{"compound": "TiFePt3Ni3", "space_group": "No. 115", "method": "EAM (force field)", "stiffness matrix element C44 [GPa]": 92.75, "ν_VRH": 0.375, "speed of sound (longitudinal, polycrystalline) [km s⁻¹]": 4.361, "transverse elastic wave velocity in the polycrystal [km s⁻¹]": 1.952, "Debye temperature (elastic) [K]": 279.2}
{"compound": "cubic ReO3", "space_group": "Pm-3m", "method": "r²SCAN", "stiffness matrix element C44 [GPa]": 71.92, "ν_VRH": 0.283, "speed of sound (longitudinal, polycrystalline) [km s⁻¹]": 7.727, "transverse elastic wave velocity in the polycrystal [km s⁻¹]": 4.253, "Debye temperature (elastic) [K]": 595.0, "experiment": "C44 = 68 GPa (ReO3 type, single crystal, 303 K, free vibration resonance), Poisson's ratio = 0.235 (cubic, 293 K, Hill average from single-crystal elastic constants, resonance), Debye temperature = 544 K (ReO3 type, single crystal, 78 K, from elastic constants)"}
{"compound": "ordered Mg0.5Cd0.5In0.5Ga1.5O4", "space_group": "No. 160", "method": "SevenNet-l3i5 (machine-learned potential)", "stiffness matrix element C44 [GPa]": 48.56}
{"compound": "Ti2TaC2Si", "space_group": "P63mc", "method": "PET-MAD-S 1.6 (machine-learned potential)", "stiffness matrix element C44 [GPa]": 146.2}
{"compound": "Au", "space_group": "Fm-3m", "method": "LAK", "stiffness matrix element C44 [GPa]": 15.94, "ν_VRH": 0.444, "speed of sound (longitudinal, polycrystalline) [km s⁻¹]": 2.611, "transverse elastic wave velocity in the polycrystal [km s⁻¹]": 0.831, "Debye temperature (elastic) [K]": 105.1, "experiment": "C44 = 43.6 GPa (fcc, single crystal), Poisson's ratio = 0.42 (hard drawn), longitudinal speed of sound = 3240 m/s (293 K, hard drawn), transverse speed of sound = 1200 m/s, or 1.2 km/s (293 K, hard drawn), Debye temperature = 165 K (low-temperature value)"}
{"compound": "AlB5P6", "space_group": "No. 187", "method": "GFN1-xTB (tight binding)", "stiffness matrix element C44 [GPa]": 4.38, "ν_VRH": 0.333}
{"compound": "B2 MgAg", "space_group": "Pm-3m", "method": "GGA-PBEsol", "stiffness matrix element C44 [GPa]": 56.43, "ν_VRH": 0.318, "speed of sound (longitudinal, polycrystalline) [km s⁻¹]": 4.289, "transverse elastic wave velocity in the polycrystal [km s⁻¹]": 2.216, "Debye temperature (elastic) [K]": 283.7, "experiment": "C44 = 48 GPa (B2, single crystal, 298 K)"}
{"compound": "Hg6SSe5", "space_group": "No. 146", "system": "lattice fixed to that of Cd6SSe5", "method": "GGA-PBEsol", "stiffness matrix element C44 [GPa]": 10.96, "ν_VRH": 0.394, "speed of sound (longitudinal, polycrystalline) [km s⁻¹]": 3.003, "transverse elastic wave velocity in the polycrystal [km s⁻¹]": 1.255, "Debye temperature (elastic) [K]": 140.0}
{"compound": "Mn2ZrSnO6", "space_group": "No. 146", "method": "MACE-MPA-0 (machine-learned potential)", "stiffness matrix element C44 [GPa]": 63.17, "ν_VRH": 0.332, "speed of sound (longitudinal, polycrystalline) [km s⁻¹]": 6.821, "transverse elastic wave velocity in the polycrystal [km s⁻¹]": 3.420, "Debye temperature (elastic) [K]": 488.4}
{"compound": "WHf4C5", "space_group": "No. 166", "method": "SevenNet-0 (machine-learned potential)", "stiffness matrix element C44 [GPa]": 159.3, "ν_VRH": 0.303, "speed of sound (longitudinal, polycrystalline) [km s⁻¹]": 5.731, "transverse elastic wave velocity in the polycrystal [km s⁻¹]": 3.049, "Debye temperature (elastic) [K]": 442.2}
{"compound": "NiP2O6", "space_group": "P-31m", "method": "GGA-PBEsol", "remark": "not the ground state", "stiffness matrix element C44 [GPa]": 87.97, "largest atomic spin magnetic moment [μB]": 1.632, "ν_VRH": 0.244, "speed of sound (longitudinal, polycrystalline) [km s⁻¹]": 8.939, "transverse elastic wave velocity in the polycrystal [km s⁻¹]": 5.204, "Debye temperature (elastic) [K]": 844.5}
{"compound": "ordered In0.25Ga0.75As", "space_group": "No. 156", "method": "GFN1-xTB (tight binding)", "stiffness matrix element C44 [GPa]": 19.48, "ν_VRH": 0.315, "empirically estimated Vickers hardness [GPa]": 3.817, "speed of sound (longitudinal, polycrystalline) [km s⁻¹]": 4.191, "transverse elastic wave velocity in the polycrystal [km s⁻¹]": 2.179, "Debye temperature (elastic) [K]": 250.6}
{"compound": "Fe2CoNi", "space_group": "No. 166", "method": "EAM (force field)", "stiffness matrix element C44 [GPa]": 42.33, "ν_VRH": 0.355, "speed of sound (longitudinal, polycrystalline) [km s⁻¹]": 4.999, "transverse elastic wave velocity in the polycrystal [km s⁻¹]": 2.367, "Debye temperature (elastic) [K]": 353.8}
{"compound": "ordered Mg0.75Zn0.25Se0.25Te0.75", "space_group": "No. 160", "method": "PET-MAD-S 1.6 (machine-learned potential)", "stiffness matrix element C44 [GPa]": 11.40, "ν_VRH": 0.335, "speed of sound (longitudinal, polycrystalline) [km s⁻¹]": 3.845, "transverse elastic wave velocity in the polycrystal [km s⁻¹]": 1.917, "Debye temperature (elastic) [K]": 204.9}
{"compound": "dhcp Al", "space_group": "No. 194", "method": "EAM (force field)", "stiffness matrix element C44 [GPa]": 16.72, "ν_VRH": 0.361, "speed of sound (longitudinal, polycrystalline) [km s⁻¹]": 6.280, "transverse elastic wave velocity in the polycrystal [km s⁻¹]": 2.931, "Debye temperature (elastic) [K]": 383.2, "experiment": "Al (Fm-3m): Poisson's ratio = 0.334, longitudinal speed of sound = 6420 m/s (298 K, rolled), Debye temperature = 394 K (moderate-temperature value); Al (phase not stated): transverse speed of sound = 3040 m/s (polycrystal, 293 K, isotropic, unbounded solid)"}
{"compound": "Mo3Ni3Ge2Si", "space_group": "No. 174", "method": "PET-OMat-S (machine-learned potential)", "stiffness matrix element C44 [GPa]": 119.1}
{"compound": "NbFeP", "space_group": "No. 216", "method": "BLYP", "stiffness matrix element C44 [GPa]": 91.93, "ν_VRH": 0.286, "speed of sound (longitudinal, polycrystalline) [km s⁻¹]": 6.778, "transverse elastic wave velocity in the polycrystal [km s⁻¹]": 3.712, "Debye temperature (elastic) [K]": 500.0}
{"compound": "wurtzite InN", "space_group": "P63mc", "method": "GGA-PBE", "remark": "doubtful", "stiffness matrix element C44 [GPa]": 46.21, "ν_VRH": 0.315, "empirically estimated Vickers hardness [GPa]": 7.895, "speed of sound (longitudinal, polycrystalline) [km s⁻¹]": 5.379, "transverse elastic wave velocity in the polycrystal [km s⁻¹]": 2.794, "Debye temperature (elastic) [K]": 369.7, "experiment": "Knoop hardness = 1140 kgf/mm² (wurtzite), Debye temperature = 660 K (wurtzite, calorimetric, calorimetry); InN (P63mc): C44 = 55 GPa (film, grazing-incidence inelastic x-ray scattering)"}
{"compound": "Zr10Pb7", "space_group": "P-31m", "method": "PET-OMat-S (machine-learned potential)", "stiffness matrix element C44 [GPa]": 44.82, "ν_VRH": 0.275, "speed of sound (longitudinal, polycrystalline) [km s⁻¹]": 4.096, "transverse elastic wave velocity in the polycrystal [km s⁻¹]": 2.282, "Debye temperature (elastic) [K]": 262.8}
{"compound": "ZrTa2N3", "space_group": "No. 164", "method": "PET-OMAD-S (machine-learned potential)", "stiffness matrix element C44 [GPa]": 191.2}
{"compound": "ordered GeS0.5Se0.5", "space_group": "No. 123", "method": "PW91", "stiffness matrix element C44 [GPa]": 25.07}
{"compound": "TiN", "system": "lattice fixed to that of GaN", "method": "r²SCAN", "stiffness matrix element C44 [GPa]": 179.2, "ν_VRH": 0.229, "speed of sound (longitudinal, polycrystalline) [km s⁻¹]": 10.34, "transverse elastic wave velocity in the polycrystal [km s⁻¹]": 6.132, "Debye temperature (elastic) [K]": 957.2, "experiment": "unstrained TiN (B1, Fm-3m): Debye temperature = 636 K (calorimetric, computed per mole of metal atoms, not per mole of all atoms, low-temperature specific heat); unstrained TiN (Fm-3m): Poisson's ratio = 0.25, longitudinal speed of sound = 9.4 km/s (Brillouin scattering), transverse speed of sound = 5.72 km/s (Brillouin scattering); unstrained TiN (cubic, Fm-3m): C44 = 163 GPa"}
{"compound": "3R-WS2", "space_group": "No. 160", "method": "SevenNet-l3i5+D3(BJ) (machine-learned potential)", "stiffness matrix element C44 [GPa]": 15.30, "ν_VRH": 0.281}
{"compound": "TiSiC2", "space_group": "No. 186", "method": "SevenNet-l3i5 (machine-learned potential)", "stiffness matrix element C44 [GPa]": 41.31}